Calculated properties

chalcopyrite zinc germanium arsenide by r2SCAN => V/N 22.6 Å³/atom [experiment: volume 22.40 Å³/atom (diffraction)]